First-principles data

We ran r2SCAN on Sc<sub>2</sub>Ti<sub>2</sub>Sn<sub>2</sub>O in I4/mmm, #139 and found that its heat of formation is -1.26 eV/atom.

We ran r2SCAN on CsTl<sub>2</sub>CdF<sub>5</sub> in Immm, #71 and found that its electric field gradient V<sub>zz</sub> at Cd is -1.64 ×10²¹ V/m² and its cadmium electric field gradient (EFG) asymmetry parameter is 0.46.

We ran r2SCAN on hcp holmium and found that its holmium 5d occupation number per atom is 2.1 and its band center ε_5d − E<sub>F</sub> of occupied Ho states is -1.06 eV.

We ran r2SCAN+rVV10 on AgPtTe<sub>4</sub> in C2/m, #12 and found that its unscreened Drude plasma frequency ħω_p is 4.43 eV, its minimum Drude plasma frequency over polarization directions is 3.90 eV, its lowest bulk plasmon energy is 17.66 eV, its −ε′/ε″ (633 nm) is 0.74, its solar-weighted absorptance of an optically thick sample is 30 % and its T<sub>lum</sub> (film thickness 10 nm) is 22 %.

When silver antimony diselenide (AgSbSe<sub>2</sub>) in C2/c, #15 is calculated with r2SCAN, the electric field gradient V<sub>zz</sub> at Se is 18.9 ×10²¹ V/m² and the selenium electric field gradient (EFG) asymmetry parameter is 0.79.

We ran r2SCAN on Ba<sub>3</sub>CoC<sub>4</sub> in C2/m, #12 and found that its bulk modulus B<sub>0</sub> is 42 GPa.

When ordered Am<sub>2</sub>Zr<sub>1.5</sub>Ti<sub>0.5</sub>O<sub>7</sub> in R-3m, #166 is calculated with r2SCAN, the m<sub>e</sub>* is 10.00 m0.

When AmICl in Pnma, #62 is calculated with r2SCAN+rVV10, the volume is 29.1 Å³ per atom.

When Dy<sub>2</sub>ReB<sub>6</sub> in Pbam, #55 is calculated with r2SCAN, the real part of the dielectric constant at a wavelength of 633 nm is 10 and the imaginary part of the dielectric function at 633 nm is 12.

We ran r2SCAN on BaAg(SeO<sub>4</sub>)<sub>2</sub> in P-1, #2 and found that its shear modulus is 21.1 GPa, its Young's modulus is 54.9 GPa, its Poisson ratio (ν) is 0.30, its ρ is 4.99 g/cm^3, its bulk modulus of elasticity is 43.0 GPa and its elastic anisotropy (universal index) is 1.9.

When C<sub>16</sub>H<sub>14</sub>F<sub>3</sub>NO<sub>3</sub> in P-1, #2 is calculated with r2SCAN+rVV10, the average volume of carbon atoms by Bader partitioning is 8.9 Å³, the average volume of hydrogen atoms by Bader partitioning is 6.2 Å³, the average volume of oxygen atoms by Bader partitioning is 13.5 Å³, the average volume of nitrogen atoms by Bader partitioning is 11.0 Å³ and the average volume of fluorine atoms by Bader partitioning is 15.4 Å³.

We ran r2SCAN on LaVS3 in Pnma and found that its pressure coefficient of the band gap dE_g/dP is 8.7 meV/GPa, its theoretical dE_g/d ln V is -0.78 eV, its theoretical dE_g^dir/d ln V is -0.80 eV, its d ln μ/d ln V of the magnetic moment μ is 0.33 and its bulk modulus of elasticity is 90.0 GPa.

When Ba<sub>2</sub>Sr<sub>3</sub>GaAl<sub>5</sub> in P-6m2, #187 is calculated with r2SCAN, the ρλ product along the least favorable axis is 33.0 ×10⁻¹⁶ Ω m² and the spin polarization of the current is 3 %.

We ran r2SCAN on Zn2Si2As3P in C2 and found that its stiffness coefficient c<sub>44</sub> is 64.2 GPa, its stiffness coefficient c<sub>55</sub> is 45.4 GPa, its stiffness coefficient c<sub>66</sub> is 67.0 GPa, its stiffness coefficient c<sub>15</sub> is -16.2 GPa, its stiffness coefficient c<sub>25</sub> is 2.1 GPa and its stiffness coefficient c<sub>35</sub> is 14.5 GPa.

We ran r2SCAN on CrAg<sub>7</sub> in Fm-3m, #225 and found that its Drude plasma frequency is 6.61 eV, its √⟨v_F²⟩ is 10.6 ×10⁵ m/s, its ρ<sub>0λ</sub> product is 12.8 ×10⁻¹⁶ Ω m² and its spin polarization of the current is -36 %.

When LaGaSe<sub>2</sub> in Pm, #6 is calculated with r2SCAN+rVV10 shifted to the HSE06 gap, the theoretical absorption onset energy minus bandgap is 0.78 eV, the optical absorption edge at 10 μm⁻¹ (direct transitions only) is 1.98 eV, the direct absorption coefficient at 589 nm is 13 per μm and the η<sub>max</sub> of an ideal 0.5 μm thick solar cell (direct transitions only) is 12.7 %.

When ErCu3O2(SeO3)2Cl in Pmmn is calculated with r2SCAN+U, the volume is 13.7 Å³ per atom. Experiment gives it a volume of 13.80 Å³/atom (293 K, diffraction).

We ran r2SCAN shifted to the HSE06 gap on TmAcWO<sub>6</sub> in P312, #149 and found that its ordinary refractive index at 589 nm is 2.09 and its refractive index along the c axis at 589 nm is 2.04.

When Sr<sub>3</sub>Ce<sub>2</sub>ThBi<sub>6</sub> in C2/m, #12 is calculated with HSE06, the theoretical E<sub>gap</sub> is 0.00 eV.

When PbPtCrO<sub>6</sub> in P-31c, #163 is calculated with r2SCAN, the theoretical E<sub>gap</sub> is 0.22 eV.

We ran r2SCAN on MgPtGa in P-62m and found that its bulk modulus B<sub>0</sub> is 113 GPa.

We ran r2SCAN on Hf<sub>4</sub>IrAg in P4/mmm, #123 and found that its real part of the dielectric constant at a wavelength of 633 nm is 4.8 and its imaginary part of the dielectric function at 633 nm is 20.

We ran r2SCAN on Ta<sub>4</sub>Nb<sub>3</sub>Re in P4/mmm, #123 and found that its average volume of tantalum atoms by Bader partitioning is 17.2 Å³, its average volume of niobium atoms by Bader partitioning is 16.9 Å³ and its average volume of rhenium atoms by Bader partitioning is 20.5 Å³.

When barium vanadium trisulfide (BaVS<sub>3</sub>) in Pnma, #62 is calculated with r2SCAN, the electric field gradient V<sub>zz</sub> at Ba is -4.88 ×10²¹ V/m², the barium electric field gradient (EFG) asymmetry parameter is 0.42, the absolute value of eQV_zz/h at the barium nucleus is 27.8 MHz, the maximum barium nuclear quadrupole resonance (NQR) frequency is 14.3 MHz, the electric field gradient V<sub>zz</sub> at V is 8.92 ×10²¹ V/m² and the vanadium electric field gradient (EFG) asymmetry parameter is 0.01.

We ran r2SCAN+rVV10 shifted to the HSE06 gap on K2HoYTe4 in P2/m and found that its refractive index along c* at a wavelength of 589 nm is 2.57, its refractive index n along [010] at λ = 589 nm is 2.87 and its n<sub>a</sub>(589 nm) is 2.87.

When C2H6N6O2 in Cc is calculated with r2SCAN+rVV10, the stiffness coefficient c<sub>46</sub> is 6.9 GPa.

We ran r2SCAN on YAgZn<sub>17</sub> in R3m, #160 and found that its interband contribution to ε<sub>2</sub> at 0.5 eV is 133, its interband contribution to ε<sub>2</sub> at 0.75 eV is 115, its interband contribution to ε<sub>2</sub> at 1 eV is 73, its interband contribution to ε<sub>2</sub> at 1.25 eV is 46, its interband contribution to ε<sub>2</sub> at 1.5 eV is 41 and its interband contribution to ε<sub>2</sub> at 2 eV is 31.

When C<sub>24</sub>H<sub>24</sub>Cl<sub>2</sub>CuN<sub>8</sub>O<sub>10</sub> in P-1, #2 is calculated with r2SCAN+rVV10, the energy above the convex hull is 493 meV atom⁻¹, the cohesive energy (E<sub>coh</sub>) is 4.65 eV/atom and the ρ is 1.76 g/cm^3.

We ran r2SCAN shifted to the HSE06 gap on SrDy2O4 in Pnma (remark: 4f levels left out) and found that its optical absorption edge at 1 μm⁻¹ (direct transitions only) is 5.87 eV, its theoretical absorption onset energy minus bandgap is 0.65 eV, its optical absorption edge at 10 μm⁻¹ (direct transitions only) is 6.33 eV, its direct absorption coefficient at 589 nm is 0.00 per μm and its η<sub>max</sub> of an ideal 0.5 μm thick solar cell (direct transitions only) is 0.0 %.

When ZnSc<sub>5</sub>Se<sub>4</sub> in I4/m, #87 is calculated with r2SCAN, the real part of the dielectric constant at a wavelength of 633 nm is -1.5 and the imaginary part of the dielectric function at 633 nm is 11.

We ran r2SCAN on Sr2CuGe in P21/m and found that its ρλ product along the least favorable axis is 105 ×10⁻¹⁶ Ω m² and its spin polarization of the current is -27 %.

We ran r2SCAN on Mg<sub>8</sub>PtIn<sub>5</sub> in I-4m2, #119 and found that its real part of the dielectric constant at a wavelength of 633 nm is -24 and its imaginary part of the dielectric function at 633 nm is 25.